Calculated properties

Measurements on Sn2S3 (Pnma) find a = 8.878, b = 3.751, c = 14.02 Å (diffraction, on the paper's own axes). Within MS2, ottemannite Sn2S3 [Pnma] is found to have a length of lattice vector a of 9.041 Å, a lattice parameter b of 3.793 Å and a lattice constant c of 14.122 Å.

Experiment gives YAl2 (Fd-3m) a = 7.843 Å (Cu2Mg type). C15 yttrium dialuminide was studied in HSEsol, where its length of lattice vector a equals 7.811 Å.

Measurements on ZnBr2 (I41/acd) find a = 11.434, c = 21.8 Å. Within DFT-PBE, ZnBr<sub>2</sub> (zinc bromide) [I4<sub>1</sub>/acd] (remark: it relaxed far from the starting structure) is found to have a length of lattice vector a of 12.844 Å and a lattice constant c of 21.439 Å.

When ScB2 (P6/mmm) is measured, a = 3.147, c = 3.516 Å (AlB2 type, 298 K). AlB2-type scandium diboride was studied in r2SCAN+rVV10, where its length of lattice vector a equals 3.139 Å and its lattice constant c equals 3.519 Å.

In experiments on BeSe (F-43m), a = 5.139 Å (sphalerite, 298 K). Within r2SCAN-L, zinc-blende beryllium selenide is found to have a length of lattice vector a of 5.166 Å.

As measured, YRh2 (Fd-3m) has a = 7.498 Å (MgCu2 type (C15)). YRh2 [Fd-3m] was studied in DFT-PBE, where its length of lattice vector a equals 7.547 Å.

Measurements on NiSO4 (Cmcm) find a = 5.155, b = 7.842, c = 6.338 Å (diffraction, on the paper's own axes). NiSO<sub>4</sub> (nickel sulfate) [Cmcm] was studied in r2SCANh, where its length of lattice vector a equals 5.151 Å, its lattice parameter b equals 7.836 Å and its lattice constant c equals 6.295 Å.

sursassite Mn<sub>2</sub>Al<sub>3</sub>Si<sub>3</sub>O<sub>11</sub>(OH)<sub>3</sub> was studied in optB86b-vdW, where its length of lattice vector a equals 8.672 Å, its lattice parameter b equals 5.773 Å, its lattice constant c equals 9.698 Å and its beta equals 109.09 deg.